Computed values

formula	symmetry	case	functional	atomic volume [A^3/atom]	experiment
ZrRuC	P-62m, #189	-	r2SCAN	13	-
TiV3Ru4	Im-3m, #229	-	PBEsol	13	-
HfSn2S4Se2	Cm, #8	under biaxial strain of +2.4% in the (001) plane	PET-OMAD-S+D3(BJ) (machine-learned potential)	22	-
Nb2WZn	P4/mmm, #123	-	PBEsol	16	-
CuAuCdGeTe4	I-4	-	PBEsol	29	-
ZrTiSi	I4/mmm	-	LDA	17	-
Pb4SnSSe4	R3m, #160	-	PET-MAD-S 1.6 (machine-learned potential)	29	-
CaTi2O4-type MgAl2O4	-	-0.5% axial strain in the [001] direction	PBEsol	9	unstrained MgAl2O4 (Fd-3m): volume 9.42 Å³/atom (diffraction)